Calculated properties

[DD-RSH-CAM with spin-orbit coupling] Cu2AlBSe4 in I-4: calculated band gap Eg = 2.99 eV
[DFT (r2SCAN)] LiPd6In8 in R-3: calculated band gap Eg = 0.00 eV
[r²SCAN+rVV10] BaCa2MgSi2O8 in P-3: calculated band gap Eg = 6.03 eV
[r²SCAN+rVV10] Sn2TeS2 in Ama2: calculated band gap Eg = 0.00 eV
[hybrid DFT (HSE06)] KAgZnTe2 in I-4m2: calculated band gap Eg = 1.46 eV
[r²SCAN+rVV10] CdAsP in C2: calculated band gap Eg = 0.87 eV
[hybrid DFT (HSE06)] kesterite silver zinc tin sulfide: calculated band gap Eg = 1.69 eV
[hybrid DFT (HSE06)] AgCuIn2Se4 in I-4: calculated band gap Eg = 0.82 eV [lab value: AgCuIn2Se4 (alloy, I-42d): band gap = 1.14 eV (film, optical absorption)]
[G0W0 with spin-orbit coupling] Lu3B5O12 in Pmna: calculated band gap Eg = 8.18 eV
[HSEsol] Sr2MgP2 in Cmc21: calculated band gap Eg = 1.89 eV
[hybrid DFT (HSE06)] Ag2HgSnSeS3 in Cm: calculated band gap Eg = 0.81 eV
[hybrid DFT (HSE06)] Lu2MoO6 in C2/c: calculated band gap Eg = 3.19 eV
[DD-r²SCANH with spin-orbit coupling] Rb2Zn3S4 in Ibam: calculated band gap Eg = 4.76 eV
[DFT (r2SCAN)] LiAg3 in I4/mmm: calculated band gap Eg = 0.00 eV
[DFT (r2SCAN)] AcAgOS in P4/nmm: calculated band gap Eg = 1.61 eV
[hybrid DFT (HSE06)] BiGeTe3 in R-3: calculated band gap Eg = 0.83 eV
[hybrid DFT (HSE06)] scheelite-type strontium molybdate in I41/a: calculated band gap Eg = 5.22 eV
[DFT (r2SCAN)] ordered PuGa1.5Al0.5 in P63/mmc: calculated band gap Eg = 0.00 eV
[DFT (r2SCAN)] hafnium disulfide in Pnma: calculated band gap Eg = 0.95 eV [lab value: HfS2 (hexagonal): band gap = 2.0 eV (indirect)]
[hybrid DFT (HSE06)] AgMg2InSe4 in Pmn21: calculated band gap Eg = 2.23 eV
[hybrid DFT (HSE06)] Cu2HgGeSeS3 in Cm: calculated band gap Eg = 1.02 eV
[hybrid DFT (HSE06)] Sr5Si2P in I4/mcm: calculated band gap Eg = 0.00 eV
[DFT (r2SCAN)] MgSnAsP in Cc: calculated band gap Eg = 1.34 eV
[DFT (r2SCAN)] ScHf in P-6m2: calculated band gap Eg = 0.00 eV